First-principles data

## LiCaNi₂Ge₂ (P3̄m1, trigonal), (011̄2) surface plane, no spin
DFT-r2SCAN results
γ$_{surf}$: 1.2 J/m²

## hafnium carbodiimide (Hf(CN$_{2}$)$_{2}$) (Pbcn)
r²SCAN+rVV10 results
formation energy from the elements: -0.6 eV/atom

## (H$_{3}$O)$_{2}$TiF$_{6}$ (P4$_{1}$2$_{1}$2), (001)-oriented surface
r²SCAN+rVV10 results
VBM depth below vacuum: 9.8 eV

## ErB2C2 (P4/mbm), (101) surface
DFT-r2SCAN results
γ$_{surf}$: 2.0 J/m²

## ordered ZnSe$_{0.8}$S$_{0.2}$ (R3m), temperature: 900, carriers: holes, doping: 19
DFT-r2SCAN results
p-type power factor anisotropy at 900 K (AMSET, best-axis peak over worst-axis value at the same doping): 2.2
peak p-type ZT at 900 K with an assumed lattice thermal conductivity: 0.49
hole deformation potential Ξ$_{h}$: 2.2 eV
electronic contribution to the dielectric constant as entered in AMSET: 6.2
ε$_{static}$ as supplied to AMSET: 9.3
effective polar-optical-phonon (POP) energy: 33 meV

## Nd$_{3}$PS$_{3}$ (R3c)
r²SCAN, Reuss's bound at 300 K results
B$_{R}$ (300 K, r2SCAN): 73.2 GPa

## Ba$_{4}$SI$_{3}$ (P2/c)
G0W0 from r²SCAN results
Fermi-level band narrowing in r2SCAN-based single-shot GW: 2 %
occupied bandwidth from G₀W₀ on top of r²SCAN: 1.06 eV
Z(E$_{F}$) from r2SCAN-based G0W0: 0.669

## bct tin (I4/mmm)
r²SCAN+rVV10 results
V/N: 27 Å3/atom
expt.: volume = 29.51 Å³/atom (diffraction)

## Cd$_{4}$BeTe$_{5}$ (I-4), temperature: 900, bands: hse06, doping: 19
r²SCAN's bands fitted to HSE06's (with spin-orbit coupling) results
HSE06+SOC band gap of the bands used (negative for band overlap): 1.68 eV

## CuMg$_{2}$AlSe$_{4}$ (I-42m)
r²SCAN+rVV10 results
density: 4.00 g/cm^3
ΔE vs. competing phases: 26 meV atom⁻¹
E$_{coh}$: 3.86 eV/atom

## Ra$_{4}$ZrO$_{6}$ (R-3c)
DFT-r2SCAN results
lattice thermal conductivity along the a axis at room temperature from the Boltzmann transport equation with r2SCAN: 1.44 W/m-K
b-axis lattice thermal conductivity at room temperature from the Boltzmann transport equation with r2SCAN: 1.44 W/m-K
phonon thermal conductivity along the c axis at room temperature from r2SCAN Boltzmann transport calculations: 2.15 W/m-K
MFP below which phonons contribute 50% of κ$_{lat}$ at room temperature (r²SCAN, BTE): 10.1 nm
mean κ$_{lat}$ at room temperature with no phonon–isotope scattering (r2SCAN phonon BTE): 1.68 W/m-K
Γ$_{4ph}$/Γ$_{total}$ of heat-carrying phonons at room temperature (r2SCAN, BTE): 9.7 %

## Ir3Sn7 (Im-3m)
DFT-r2SCAN results
magnetic moment per atom: 0.0 μB per atom

## ZnInAlO$_{4}$ (Cmcm)
r²SCANh results
formation energy from the elements: -2.3 eV/atom

## Cs$_{4}$Tl$_{2}$O (R-3m)
DFT-r2SCAN results
V/N: 42 Å3/atom

## SrCu$_{2}$O$_{2}$ (I4$_{1}$/amd), temperature: 300, mass of: Cu, mass: 16.0
Boltzmann equation in r²SCAN+U, with Cu's mass set to 16 results
relative coherence contribution to the lattice thermal conductivity at room temperature (BTE, r2SCAN+U, mass of one element modified): 9.89 %
τ$_{4ph}$⁻¹/τ$_{tot}$⁻¹ of heat-carrying modes (300 K, BTE, r²SCAN+U, modified mass for one element): 20.1 %
Λ$_{50}$ at room temperature (phonon BTE, r2SCAN+U, mass of one element changed): 14.5 nm
κ$_{L}$ along a at room temperature (r2SCAN+U BTE, one element's mass changed): 4.13 W/m-K
lattice thermal conductivity along the b axis at room temperature (BTE, r2SCAN+U) with the atomic mass of one element modified: 4.13 W/m-K
r²SCAN+U Boltzmann transport lattice thermal conductivity κ$_{lat}$ along c at room temperature with one element assigned a different mass: 3.71 W/m-K

## strontium azide (Sr(N$_{3}$)$_{2}$) (Fddd)
r²SCANh results
calculated min. direct gap: 4.92 eV
calculated band gap with SOC: 4.88 eV
density: 2.74 g/cm^3
ΔE vs. competing phases: 82 meV atom⁻¹
expt.: density = 2.73 g/cm³